Simulation summary

At the DFT-HSE06 level, the (100) surface of Rh3NiB2 in C2/m (5.5 Å film) shows a DOS near EF (about ±0.2 eV) of 0.750 states/eV per atom.
At the DFT-PBEsol level, a Mn_{Ti} center in D022 titanium trialuminide in I4/mmm (1 out of 9) (remark: doubtful) shows a net spin magnetisation per cell of 1.713 μ_B.
According to r2SCAN+rVV10, a Tc_{Re} center in NiRe2O8 (nickel perrhenate) in P-3m1 (1 out of 6) has a net spin magnetisation per cell of 6 μ_B and a highest spin magnetic moment among all atomic sites of 1.701 μ_B.
According to r2SCAN+D3(BJ), a two-dimensional (2D) nanosheet of Sb2SSeTe in Cm (layer number N = 1) has a heat of formation of -0.16 eV atom⁻¹.
At the r2SCAN+SOC level, the (10-10) surface plane of Al2AgAu2La in P-3m1 (slab thickness = 11.5 Å) (remark: doubtful: it includes the strain energy of another functional's geometry) shows an E_surf of 1.38 J/m2.
According to DFT-PBEsol, RhSr2BaO5 in Immm (remark: doubtful) has a polycrystalline shear modulus in the Voigt-Reuss-Hill approximation of 57.65 GPa, a VRH-averaged elastic modulus E of 149.1 GPa, a Poisson's ratio (Hill) of 0.293, a vL (polycrystal) of 5.626 km s⁻¹, a vt (polycrystal) of 3.044 km s⁻¹ and a θD^el of 412.9 K.
According to r2SCAN+SOC, Pt8PdAl2 in C2/m (remark: doubtful: it includes the strain energy of another functional's geometry) has a heat of formation of -0.48 eV atom⁻¹.
At the PET-MAD-S 1.6+D3(BJ) (machine-learned potential) level, ScLiI4 in C2/m (remark: without LO-TO splitting) shows a maximum zone-center phonon frequency (no LO-TO splitting) of 280 cm^-1.
At the r2SCAN+D3(BJ)-ATM level, the (100) surface plane of Ga2In3P5 in Imm2 (slab thickness = 8.0 Å) shows an E_surf of 0.86 J/m2.
According to DFT-r2SCAN, a Na_{Si} center in Zr2Si (dizirconium silicide) in I4/mcm (25% Na doping) has a lattice constant a of 6.666 Å, a c lattice constant of 5.482 Å, an average nearest-neighbor distance at the 10-coordinate dopant site of 2.924 Å and a change in cell volume per atom of 4.631 %.
At the DFT-HSE06 level, the (10-10) surface plane of Al3Cu2NiY3 in P-62m (slab thickness = 18.0 Å) shows an electron work function of 2.92 eV.
According to PET-MAD-S 1.6+D3(BJ) (machine-learned potential), In4GaBP6 in Cm has a heat of formation of -0.22 eV atom⁻¹.
According to DFT-HSE06, the (010) surface plane of Ga2PSb in Cm (slab thickness = 10.2 Å) has an E_surf of 0.58 J/m2.
At the r2SCAN+D3(BJ) level, a neutral Vac_{Ba} center in Ba4P2S in I41/amd (28-atom supercell) (remark: doubtful: differences from other cells or methods may come from unequal k-meshes, smearings or other settings) shows a highest spin magnetic moment among all atomic sites of 0.548 μ_B.
At the PET-MAD-S 1.6 (machine-learned potential) level, the (11-20) surface of K4CdBi2 in R-3m (9.1 Å film) shows an E_surf of 0.29 J/m2.
At the DFT-PBEsol level, a neutral Vac_{Mg} center in Al2Au4YMg in R-3m (32-atom supercell) shows a DOS near EF (about ±0.4 eV) of 0.368 states/eV per atom.
At the DFT-PBEsol level, the (10-10) surface plane of Cu2Pt in P-3m1 (slab thickness = 11.6 Å) shows a DOS near EF (about ±0.2 eV) of 0.501 states/eV per atom.
According to DFT (LDA), the (11-20) surface plane of SnTi4C2Se in P-6m2 (slab thickness = 6.4 Å) has a theoretical Eg of 0.00 eV.
According to HISS, the (010) surface plane of SnAuSbTe3 in P21/m (slab thickness = 4.3 Å) has a valence band maximum below the vacuum level of 5.33 eV.
In the lab, PdMg2Sr (Cmcm) shows a = 4.364 Å (single crystal, single-crystal X-ray diffraction, on the paper's own axes). At the DFT-r2SCAN level, PdMg2Sr in Cmcm shows a lattice constant a of 4.388 Å, a b-axis lattice constant of 11.27 Å and a c lattice constant of 8.219 Å.
According to r2SCAN+SOC, the (11-20) surface plane of GaPdSc in P-6m2 (slab thickness = 6.5 Å) has an electron work function of 4.38 eV.
At the SOGGA level, a Sb_{Mg} center in Cd3Mg2STe4 in Cm (1 out of 6) shows a net spin magnetisation per cell of 0.998 μ_B and a highest spin magnetic moment among all atomic sites of 0.254 μ_B.
At the PBEsol+DMFT level, Co5FeMn2Hf4 in C2/m shows a theoretical Eg of 0.00 eV.
At the AM05 level, Cu2Co2AlTa in Imm2 shows a DOS near EF (about ±0.4 eV) of 0.775 states/eV per atom.